Calculated properties

formula; symmetry; system; method; remark; result; experimental value
AgCoRhNb; Pmmm; +2% equibiaxial strain in (001); PET-MAD-S 1.6 (machine-learned potential); -; volume 15 Å³ per atom; -
KNaZn2F6; Fm-3m; -; DFT-LDA; doubtful; hole mass (harmonic mean over directions) 1.111 m_e; -
L12 Pt3Sc; -; -; DFT (PBE); without LO-TO splitting; highest zone-center phonon 220 cm⁻¹; -
Ga3As2Sb; Cm; +1.6% [001] uniaxial strain, lateral dimensions fixed; PET-OMat-S (machine-learned potential); -; "energy relative to the unstrained cell 2.071 meV/atom; uniaxial stress, positive in tension 1.588 GPa"; -
B2 TiNi; Pm-3m; at 9 GPa; DFT (PBEsol); -; volume 12 Å³ per atom; TiNi (P21/m) at ambient pressure: volume 13.70 Å³/atom (diffraction)
AlRu3HfN3; P-6m2; -; DFT (PBEsol); -; volume 12 Å³ per atom; -
PbSe; Cmcm; -; GFN1-xTB (tight binding); doubtful: it relaxed to a cell whose proportions differ from the given one's by over 8%; volume 26 Å³ per atom; PbSe (Fm-3m): volume 28.71 Å³/atom (diffraction)
gallium telluride; -; nanosheet, in-plane uniaxial ε = +3%, ⊥ shortest lattice translation; PBE+D3(BJ); -; electron affinity 3.9 eV; -
HfZrWN3; P3m1; -; SCAN; -; calculated band gap 0.0 eV; -
FeKCl3; Pnma; +1.5% biaxial strain parallel to (010), zero out-of-plane strain; DFT (PBEsol); -; "mean distance to the nearest neighbour 2.562 Å; shortest distance from K to its first shell of neighbours 3.154 Å; longest distance from K to its first shell of neighbours 3.385 Å"; -
β-TaNO; -; -; PET-MAD-S 1.6 (machine-learned potential); -; volume 11 Å³ per atom; volume 10.66 Å³/atom (diffraction)
MnFe5Sn2Ge2; Cm; +2% uniaxial strain along [100]; DFT (PBE); -; volume 15 Å³ per atom; -
Mg4As2O9; P-3c1; -; HSE06 hybrid DFT; -; calculated band gap 4.9 eV; -
In2NSb; P-4m2; -; DFT (PBEsol); -; "density 6.416 g/cm³; mean distance to the nearest neighbour 2.376 Å; lattice constant a 3.887 Å; lattice constant c 6.258 Å; mean distance from the Sb site to its 4 nearest neighbours 2.817 Å"; -
LaLuO3; C2/m; +2% uniaxial strain along [100]; r2SCAN meta-GGA; -; "energy relative to the unstrained cell 1.705 meV/atom; uniaxial stress, positive in tension 2.025 GPa"; -
PbGeAs2; R3m; on the lattice of PbSiAs2; PBEsol+D3(BJ); -; "density of states within about 0.2 eV of the Fermi level 0.421 states/eV per atom; mean Fermi velocity 6.832 10⁵ m/s"; -